Computed values

- Na (P63/mmc): r2SCAN meta-GGA N(E) within ~0.2 eV of EF 0.454 states/eV per atom, ⟨vF⟩ 10.97 10⁵ m/s, direction-averaged Drude plasma frequency 6.110 eV, basal-plane Drude plasma energy ħω_p 6.112 eV, Drude plasma frequency for light polarized along c 6.106 eV, ρ × λ (directional average) 14.26 10⁻¹⁶ Ω m² [measured: Na (Im-3m): plasma energy 5.91 eV (from optical plasma edge, core polarisation neglected), plasma energy 5.7 eV (by fitting optical data)]
- Pt2Al3 (P-3m1), ε_[0001] = +0.5%, uniaxial: r2SCAN meta-GGA ρ0λ along c 28.38 10⁻¹⁶ Ω m², E_strain 0.331 meV/atom, uniaxial stress (+ tensile, − compressive) 1.300 GPa